Crystal	Symmetry	Case	Method	Remark	Result	lab value
cochromite (cobalt chromite)	-	-1.6% biaxial strain in the (001) plane	MACE-MPA-0 (machine-learned potential)	-	cell volume per atom 10.6 Å³ per atom	unstrained CoCr2O4 (Fd-3m): volume 10.34 Å³/atom (diffraction)
Ga8CoY2	P4/mmm, #123	-1% uniaxial strain along [001]	GGA-PBE	-	average DOS within approximately ±0.4 eV of the Fermi level 0.364 states/eV per atom; elastic strain energy 0.717 meV per atom; tension-positive uniaxial stress -1.236 GPa	-
Zn3Cd3STe5	P3m1, #156	-	HSE06 hybrid DFT	-	calculated band gap Eg 1.30 eV	-
Ge5Si3	R3m, #160	+2.25% uniaxial strain along [0001]	GFN1-xTB (tight binding)	doubtful: the gap is so narrow that the bands may be inverted	electron band mass 0.27 m₀	-
triiron tetraselenide	C2/m, #12	spins ferromagnetic	DFT-LDA	-	average DOS within approximately ±0.4 eV of the Fermi level 0.978 states/eV per atom; spin polarization near EF -13.62 %; highest spin moment of any atom 0.930 μ_B	Fe3Se4 (monoclinic Cr3S4 type, C2/m): ordered moment 2.27 μB (powder, for Fe, 4.2 K, neutron diffraction)
ReMo2WS8	P3m1, #156	-	PBE+D3(BJ)	-	cell volume per atom 17.2 Å³ per atom	-
LiInO2	I41/amd	-	GGA-PBEsol	-	lowest q = 0 optical phonon frequency ν_opt (minus sign if imaginary) 125.8 1/cm; average high-frequency dielectric constant 4.411; n_avg (long-wavelength limit, mean over directions) 2.100; Δn (ne − no) -0.011	-
AuMgN	F-43m, #216	-	LAK	-	cell volume per atom 14.7 Å³ per atom	-
ZnMgAs2O7	C2, #5	C2 order with 100% unlike pairs	HSE06@PBE	doubtful: the cell's symmetry or starting geometry may have kept it from a lower structure	calculated band gap Eg 4.63 eV	-
Ga2TeSe	P-6m2, #187	at 4 GPa	PET-OMat-S+D3(BJ) (machine-learned potential)	-	cell volume per atom 24.6 Å³ per atom	-
GaInAsSb	R3m, #160	-1.5% biaxial strain in the (0001) plane	DFT-LDA	-	a 4.204 Å; unit-cell parameter c 21.37 Å; ρ_calc 5.806 g/cc; mean nearest-neighbour (NN) spacing 2.569 Å; shortest As nearest-neighbour distance 2.528 Å; distance from As to its farthest first-shell neighbor 2.602 Å	-
TaNb4N5	P-6m2, #187	+2% uniaxial strain along [0001]	GGA-PBEsol	-	average Poisson strain -0.344 %	-
Ge2BiSbTe5	Cm, #8	-1.5% biaxial strain in the (001) plane	GGA-PBEsol	-	elastic strain energy 4.648 meV per atom; mean biaxial stress (tension positive) -1.619 GPa	-
Zn2HgCdS4	P3m1, #156	-1% biaxial strain in the (0001) plane	HSE06 hybrid DFT	-	calculated band gap Eg 1.66 eV	-
calcite-type iron borate	-	-	DFT-LDA	not the ground state	net magnetization 0.98 μB/atom	-
TiBe2GeO6	R3, #146	-	MACE-MPA-0 (machine-learned potential)	-	polycrystalline shear modulus in the Voigt-Reuss-Hill approximation 36.50 GPa; Young's modulus E in the Hill approximation 93.93 GPa; elastic modulus C11 343.6 GPa; elastic modulus C12 112.0 GPa; elastic modulus C13 2.60 GPa; elastic modulus C33 46.35 GPa	-
2H β-gallium selenide	-	+0.8% biaxial strain in the (0001) plane	DFT-LDA	-	calculated smallest direct gap 0.440 eV	unstrained GaSe (P63/mmc): smallest direct gap 1.97 eV (powder, diffuse reflectance)
Ta2SrBa3O9	P-3m1, #164	-	DFT-LDA	-	electron band mass 0.66 m₀	-
Sn8HgAu	C222, #21	+0.8% uniaxial strain along [100]	GGA-PBE	-	cell volume per atom 27.4 Å³ per atom	-
Cd4SSe3	Cm, #8	-	RPBE	-	electron band mass 0.09 m₀	-
cinnabar-type HgSe	P3121	-	HSEsol	-	calculated band gap Eg 1.05 eV	HgSe (F-43m): band gap 0.0 eV (zero-gap material)
CaSnO3	R3m	at 16 GPa	HSE06@PBE	-	calculated smallest direct gap 5.970 eV	-
V2Sn3S2Se8	P3m1, #156	-	DFT-LDA	-	calculated band gap Eg 0.00 eV	-
MnCrS2Br2	-	sheet	GGA-PBEsol	-	work function 5.24 eV	-